Within HSE06, the (110) surface of tetragonal Co-Pt-Ni-Al compound CoPtNi3Al3 (space group P4mm, No. 99) (slab thickness = 4.0 Å) (remark: doubtful: it includes the strain energy of another functional's geometry) is found to have a surface formation energy of 1.97 J m-2. A two-dimensional crystal of monoclinic lithium chromium bromide (LiCrBr4) (space group P2/m, No. 10) (1 layer thick) was studied in r²SCAN+rVV10, where its ΔH_f equals -1.42 eV atom⁻¹. The (110) surface of tetragonal Hf-Pd-Zn compound HfPd4Zn5 (space group P4/mmm, No. 123) (slab thickness = 6.5 Å) was studied in HISS (remark: doubtful: it includes the strain energy of another functional's geometry), where its surface formation energy equals 1.39 J m-2. Within r²SCAN+SOC, the (11-20) surface of LaZnSi (space group P-6m2) (4.2 Å film) is found to have an average DOS within approximately ±0.2 eV of the Fermi level of 1.073 states/eV per atom. Within r²SCAN+D3(BJ)+SOC, the neutral V_Al defect in orthorhombic Pt-Ag-Cu-Al compound Pt3AgCu2Al2 (space group Pmmm, No. 47) (vs. pure elements, 32 atoms/cell) (remark: doubtful: it includes the strain energy of another functional's geometry) is found to have a formation energy E_f of 2.40 eV. Within HSE06, rhombohedral Nb-Mo-Ag-Al compound Nb3Mo3AgAl (space group R3, No. 146) is found to have a bulk modulus B of 203 GPa. Within HSE06, triclinic Pt-Au-Cu compound Pt2Au2Cu3 (space group P-1, No. 2) is found to have an average DOS within approximately ±0.4 eV of the Fermi level of 0.280 states/eV per atom. monoclinic Ga3In5P4As4 (space group Cm, No. 8) was studied in r²SCAN, where its electron band mass equals 0.06 m_0. Measurements on Cu3PSe4 (Pmn21) find an optical gap of 1.4 eV (at room temperature, by diffuse reflectance, on a powder). Within HSE06, the Ag_Cu defect (site 1 of 2) in enargite-type Cu3PSe4 (1 out of 12) is found to have a calculated largest E_g near the Fermi energy of 1.133 eV and a calculated energy gap between occupied and unoccupied states of 1.133 eV. The (110) surface of tetragonal ordered Ta0.5Nb0.5W (space group P4/mmm, No. 123) (slab thickness = 6.8 Å) was studied in HSE06, where its average DOS within approximately ±0.2 eV of the Fermi level equals 0.773 states/eV per atom. Within PBEsol, cubic Ti-V-Ru compound TiV2Ru (space group F-43m, No. 216) is found to have a ΔH_f of -0.29 eV atom⁻¹. Within r²SCAN+D3(BJ), the (110) surface of orthorhombic Ag-Al compound Ag7Al3 (space group Pmm2, No. 25) (slab thickness = 9.4 Å) is found to have a calculated energy band gap of 0.00 eV.